mBEEF gives Ag1 Bi2 (P-3m1, no. 164) a density of states within about 0.2 eV of the Fermi energy of 0.588 states/eV per atom and a ⟨vF⟩ of 8.138 10⁵ m/s.
HSE06+D3(BJ) gives C6H8N2O2 (P21/c, no. 14) (biaxial ε∥ = -1.2%, (001) plane) a volume per atom of 8.6 A^3/atom. In the lab, unstrained C6H8N2O2 (P21/c) shows a volume of 9.31 Å³/atom (293 K, diffraction).
DFT (LDA) gives Br4 Li1 V1 (P2/m, no. 10) (uud state) a largest local spin magnetic moment μ_spin of 1.690 Bohr magnetons and an energy relative to the ferromagnetically initialized solution of 15.80 meV per V atom.
DFT-PBEsol gives Zn4P (Pm-3m) a mass density of 4.892 g/cc, an average nearest-neighbor distance ⟨dNN⟩ of 2.507 angstrom, an a-axis lattice constant of 4.631 angstrom and a P-site bond length averaged over the 6 nearest neighbours of 2.315 angstrom.
rVV10 gives C3H6N10O3 (P1, no. 1) (under 2 GPa) a mh* (harmonic average over directions) of 1.771 mₑ.
r2SCAN+rVV10 gives Hf1 Mo1 S2 Te2 (P3m1, no. 156) a mass density of 6.927 g/cc, an average nearest-neighbor distance ⟨dNN⟩ of 2.586 angstrom, an a-axis lattice constant of 3.591 angstrom, a lattice constant c of 12.75 angstrom and a Mo-site bond length averaged over the 6 nearest neighbours of 2.608 angstrom.
vdW-DF-cx gives MgZn5 (P-62m) a density of states within about 0.2 eV of the Fermi energy of 0.287 states/eV per atom.
DFT (LDA) gives 3R-MoSe2 (R3m) a volume per atom of 19.7 A^3/atom.
SCAN gives Cs1 F6 Ir1 (R-3m, no. 166) a spin polarisation near the Fermi level of -100 % and a largest local spin magnetic moment μ_spin of 1.281 Bohr magnetons.
HSE06+D3 gives C5H12O4 (I-4) (at 2 GPa) a volume per atom of 6.8 A^3/atom. When C5H12O4 (I-4) at ambient pressure is measured, the volume is 7.49 Å³/atom (15 K, diffraction).
DFT-r2SCAN gives Ge1 In1 P1 (P3m1, no. 156) a density of states within about 0.2 eV of the Fermi energy of 0.290 states/eV per atom, a ⟨vF⟩ of 10.04 10⁵ m/s and a relative energy vs. the P63mc polymorph of -34.23 meV atom⁻¹.
DFT-r2SCAN predicts that Al1 C2 Ta2 Zr3 (P3m1, no. 156) has a volume per atom of 16.6 A^3/atom.
LDA+SOC predicts that Cu1 Np1 S2 (P21/c, no. 14) has a total magnetic moment per atom of 0.87 μB/atom.
DFT-r2SCAN gives Co2 Hf3 Si4 (C2/m, no. 12) a mass density of 9.561 g/cc, an average nearest-neighbor distance ⟨dNN⟩ of 2.395 angstrom, an a-axis lattice constant of 9.795 angstrom, a length of lattice vector b of 3.855 angstrom, a lattice constant c of 7.420 angstrom and a lattice parameter β (conventional cell) of 108.3 degrees.
DFT-HSE06 gives Al2 Se1 Te1 Zr2 (P4mm, no. 99) (remark: doubtful: it includes the strain energy of another functional's geometry) a heat of formation of -0.35 eV per atom.
r2SCAN+D3(BJ) predicts that Se1 Te1 W1 (C2/m, no. 12) (C2/m atomic arrangement with 65% mixed pairs) has an a-axis lattice constant of 28.13 angstrom, a length of lattice vector b of 3.413 angstrom, a lattice constant c of 5.891 angstrom, a mass density of 9.307 g/cc, an average nearest-neighbor distance ⟨dNN⟩ of 2.592 angstrom and a lattice parameter β (conventional cell) of 99.88 degrees.
DD-RSH-CAM predicts that Au3 Nb1 Se3 Te1 (R3m, no. 160) has a calculated Eg (direct) of 2.339 eV and a median energy of optical transitions of 4.891 eV.
DFT-r2SCAN predicts that NbO2 (C2/m) has a volume per atom of 13.5 A^3/atom. In experiments on NbO2 (I41/a), the volume is 11.72 Å³/atom (diffraction).
DFT-PBEsol predicts that Al1 La1 O6 Ru2 (R3, no. 146) has a heat of formation of -1.95 eV per atom.
DFT-PBEsol gives As2 In7 P5 (I-4m2, no. 119) (biaxial ε∥ = +1.5%, (100) plane) a volume per atom of 26.7 A^3/atom.
rVV10 gives C26H12F6N2S4 (P-1) a volume per atom of 11.0 A^3/atom. In experiments on it, the volume is 11.30 Å³/atom (296 K, diffraction).
DFT-HSE06 gives Li2CaPbCl6 (R3) (+1.5% uniaxial strain along [0001]) an average strain perpendicular to the loading direction of -0.248 %.
DFT-r2SCAN gives BaGeTeO6 (P-6c2) a heat of formation of -2.03 eV per atom.
rSCAN gives Rb3 Sb1 Te4 (I-43m, no. 217) (remark: doubtful: it includes the strain energy of another functional's geometry) a heat of formation of -0.80 eV per atom.